DFT results

Mo4Co3Ni5Sn4 (space group P-43m) was studied in DFT-PBE, where its calculated electronic band gap equals 0.00 eV.
HfTiSe4 (space group P2_1/m) (ordering with P21/m symmetry, 50% of pairs unlike) was studied in DFT-HSE06, where its calculated electronic band gap equals 1.10 eV.
Within DFT-PBEsol, WO3 (space group Pm-3m) (+0.75% equibiaxial strain in (110)) is found to have a calculated electronic band gap of 0.51 eV. In experiments on unstrained WO3 (phase not stated), the band gap is 2.6 eV (direct).
HfS3 (space group P2_1/m) was studied in HSE06@PBE, where its calculated electronic band gap equals 2.05 eV. Measurements on it find a band gap of 2.45 eV (monoclinic P2_1/m, single crystal, UV-VIS absorption).